Calculated properties

crystal; space group; case; method; remark; result; lab value
monoclinic RuNiSi2; #4; -; GGA-PBEsol; doubtful; "shear modulus (Hill average) 106.1 GPa; Young's modulus (Hill average) 276.3 GPa; Poisson's ratio (Hill average) 0.302"; -
(010) monoclinic In5P2AsSb2 surface; #8; t_film = 8.7 Å; GGA-PBEsol; -; electron affinity 3.93 eV; -
tetragonal ScIn3N4; #123; neutral In-on-Sc antisite (In_Sc), -3% biaxial (001) strain, 32-atom supercell, elemental reference states; GGA-PBE; doubtful: it includes the strain energy of another functional's geometry; formation energy 4.32 eV; -
Mg2Ga3AlO8; Imm2; Ge substituting for Ga (6-fold site), 1 in 6; LDA; -; "lattice constant a 5.786 Å; lattice constant b 5.841 Å; lattice constant c 8.168 Å; mean distance from the doped site to its 6 nearest neighbours 2.012 Å; change in volume per atom 1.633 %"; -
AgPS3; C2/m; (010) surface, 10.1 Å film; LAK; -; electron affinity 3.73 eV; -
MgZn3O4; Pm; -; r²SCAN; -; mean distance from Zn to its 4 nearest neighbours 1.978 Å; -
L12 Pt3Zn; Pm-3m; -; GGA-PBEsol; -; formation energy -0.32 eV/atom; -
MoTe2 (molybdenum ditelluride); -; Se on the Te site (Se_Te) in a sheet, 1 out of 24; GGA-PBEsol; -; ionization energy 4.96 eV; -
orthorhombic NbMoAs2; #44; -; r²SCAN; -; computed band gap 0.00 eV; -
(100) tetragonal BeCdSn2P4 surface; #82; t_film = 8.5 Å; PBE+D3; -; electron affinity 3.81 eV; -
monoclinic V2PAsS6; #8; atomically thin sheet, 1 monolayer; PBE+D3(BJ); doubtful; work function 4.78 eV; -
RbBiO2; C2/c; (001) surface, 12.6 Å film; GGA-PBEsol; -; computed band gap 1.95 eV; -
(110) tetragonal Na2HgO2 surface; #139; t_film = 4.9 Å; vdW-DF-cx; -; ionization energy 4.45 eV; -
tetragonal Al2SbAs; #115; -; GGA-PBE; -; "density 3.886 g/cm³; mean distance to the nearest neighbour 2.560 Å; mean distance from Sb to its 4 nearest neighbours 2.658 Å; mean distance from As to its 4 nearest neighbours 2.527 Å"; -
(110) 3C-aluminum nitride surface; -; t_film = 9.3 Å; r²SCAN; doubtful: it includes the strain energy of another functional's geometry; surface energy 2.53 J/m2; -
triclinic ScTaO4 (scandium tantalate); #2; (010) facet, t_film = 10.2 Å; HSE; -; computed band gap 3.40 eV; -
monoclinic BiSbTe3; #11; atomically thin sheet, 1 monolayer; HSE06@PBE; -; computed band gap 1.24 eV; -
(010) monoclinic BaSeS surface; #9; t_film = 9.8 Å; PBEsol+D3(BJ); -; ionization energy 4.39 eV; -
tetragonal TaAs (tantalum arsenide); #109; (110) facet, t_film = 3.6 Å; HSE; -; computed band gap 0.00 eV; -
rhombohedral Al5As3Sb2; #160; -; GGA-PBE; -; mean electron effective mass 0.09 m_e; -
ScBi3O4Se2; Amm2; -; GGA-PBE; -; mean distance from Sc to its 4 nearest neighbours 2.094 Å; -
α-Si3N4; P31c; B substituting for Si (site 2 of 2), 1 in 12; r2SCANh; doubtful; "net spin moment of the cell 0.000 μB; largest spin moment on one atom 0.178 μB"; -
rhombohedral InGaNAs; #160; -; LDA; -; "lattice constant a 3.713 Å; lattice constant c 18.34 Å; density 6.219 g/cm³; mean distance to the nearest neighbour 2.109 Å; shortest distance between two atoms 1.926 Å"; -
tetragonal Sr4HfZr3O12; #83; -; GGA-PBE; -; formation energy -3.50 eV/atom; -
In3AlGa2S3Se3; Cm; sheet, 1 layer; PBEsol+D3; doubtful: it includes the strain energy of another functional's geometry; formation energy -0.55 eV/atom; -
orthorhombic PbBr2 (lead(II) bromide); #64; atomically thin sheet, 4 monolayers; HSE; -; ionization energy 7.48 eV; -
RbNaTiF6; F-43m; (110) surface, 9.0 Å film; GGA-PBE; -; electron affinity 4.07 eV; -
InTe; C2/m; (010) surface, 8.9 Å film; PBE+D3(BJ); -; ionization energy 4.95 eV; -
NbWS2Se2; P-6m2; Bi substituting for Nb, 1 in 4; GFN1-xTB (tight binding); -; density of states within about 0.4 eV of the Fermi level 0.399 states/eV per atom; -
trigonal BaCd2P2; #164; S on the P site (S_P), 1 out of 12; r²SCAN; -; "lattice constant a 4.441 Å; lattice constant c 7.577 Å; mean distance from the doped site to its 4 nearest neighbours 2.823 Å; change in volume per atom 0.533 %"; -
HfSn2GeO8; Pmmm; -; GGA-PBEsol; -; formation energy -2.19 eV/atom; -
NbBr4; C2/m; -; PET-MAD-S 1.6+D3(BJ) (machine-learned potential); -; volume 28.9 Å³/atom; volume = 28.93 Å³/atom (298 K, diffraction)